We ran DFT-r2SCAN on orthorhombic Ag6SnZn (Amm2, orthorhombic) and found that its G is 21 GPa and its Young's modulus is 59 GPa. We ran DFT-r2SCAN on Hf3MnCo8 (R3m) and found that its G is 63 GPa and its Young's modulus is 169 GPa. When cubic BaCd (Pm-3m, cubic) is calculated with DFT-r2SCAN, the G is 14 GPa and the Young's modulus is 34 GPa. We ran DFT-r2SCAN on L21 Co2GaNb and found that its G is 100 GPa and its Young's modulus is 257 GPa. When rhombohedral GaO3Y (R-3, rhombohedral) is calculated with DFT-r2SCAN, the G is 59 GPa and the Young's modulus is 158 GPa. When tetragonal CdCuEr2 (P4/mmm, tetragonal) is calculated with DFT-r2SCAN, the G is 34 GPa and the Young's modulus is 88 GPa. We ran DFT-r2SCAN on monoclinic La2O6PdZn (P2_1/c, monoclinic) and found that its G is 60 GPa and its Young's modulus is 159 GPa. When Cu2NiSiO5 (C2/c) is calculated with r2SCAN+U, the G is 39 GPa and the Young's modulus is 104 GPa. We ran DFT-r2SCAN on rhombohedral ordered Ga0.5Al0.5O (R-3m, rhombohedral) and found that its G is 134 GPa and its Young's modulus is 320 GPa. We ran DFT-r2SCAN on Co5Ga (C2/m) and found that its G is 77 GPa and its Young's modulus is 203 GPa. When triclinic Ba3Bi2O14V3 (P-1, triclinic) is calculated with DFT-r2SCAN, the G is 24 GPa and the Young's modulus is 60 GPa. We ran DFT-r2SCAN on orthorhombic CdP2 (Pna2_1, orthorhombic) and found that its G is 30 GPa and its Young's modulus is 78 GPa. We ran DFT-r2SCAN on tetragonal GeHfO4 (I4_1/amd, tetragonal) and found that its G is 95 GPa and its Young's modulus is 251 GPa. When rhombohedral Al4PdSi (R-3m, rhombohedral) is calculated with DFT-r2SCAN, the G is 37 GPa and the Young's modulus is 99 GPa. When rhombohedral BiMg3Pd4 (R-3m, rhombohedral) is calculated with r2SCAN+rVV10, the G is 33 GPa and the Young's modulus is 90 GPa. We ran DFT-r2SCAN on double perovskite La2MgO6Ti and found that its G is 91 GPa and its Young's modulus is 229 GPa. When orthorhombic FeO5SbSr (Pbam, orthorhombic) is calculated with DFT-r2SCAN, the G is 59 GPa and the Young's modulus is 153 GPa. We ran DFT-r2SCAN on rhombohedral BSZr2 (R-3m, rhombohedral) and found that its G is 102 GPa and its Young's modulus is 248 GPa. When rhombohedral C3NY8 (R-3m, rhombohedral) is calculated with DFT-r2SCAN, the G is 33 GPa and the Young's modulus is 84 GPa. We ran DFT-r2SCAN on tetragonal Ca2CoIn8 (P4/mmm, tetragonal) and found that its G is 32 GPa and its Young's modulus is 80 GPa. We ran DFT-r2SCAN on orthorhombic Co2P (Pnma, orthorhombic) and found that its G is 87 GPa and its Young's modulus is 229 GPa. When ThCo2Sn2 (P4/nmm) is calculated with DFT-r2SCAN, the G is 39 GPa and the Young's modulus is 103 GPa. When tetragonal Fe8Mn (I4/mmm, tetragonal) is calculated with DFT-r2SCAN, the G is 58 GPa and the Young's modulus is 155 GPa. When rhombohedral BiGaSn2 (R3m, rhombohedral) is calculated with DFT-r2SCAN, the G is 23 GPa and the Young's modulus is 59 GPa. When face-centered cubic Ni is calculated with DFT-r2SCAN, the G is 110 GPa and the Young's modulus is 283 GPa. Experimentally, Ni (Fm-3m) has a shear modulus of 85.8 GPa and a Young's modulus of 207 GPa (fcc, average). We ran DFT-r2SCAN on cubic Au4Cs12K3 (Im-3m, cubic) and found that its G is 2 GPa and its Young's modulus is 5 GPa. When tetragonal HfPt8 (I4/mmm, tetragonal) is calculated with r2SCAN+rVV10, the G is 92 GPa and the Young's modulus is 249 GPa. We ran r2SCAN+U on monoclinic MnNiO6Sb2 (C2/c, monoclinic) and found that its G is 62 GPa and its Young's modulus is 153 GPa. We ran r2SCAN+U+rVV10 on orthorhombic Cs2S (Pnma, orthorhombic) and found that its G is 7 GPa and its Young's modulus is 19 GPa. We ran r2SCAN+rVV10 on tetragonal ordered PtSe0.25S0.75 (P-4m2, tetragonal) and found that its G is 31 GPa and its Young's modulus is 86 GPa. We ran DFT-r2SCAN on orthorhombic Ag5Cd5La2 (Pmmm, orthorhombic) and found that its G is 30 GPa and its Young's modulus is 80 GPa. We ran DFT-r2SCAN on trigonal Au2GaInO4 (P-3m1, trigonal) and found that its G is 43 GPa and its Young's modulus is 118 GPa.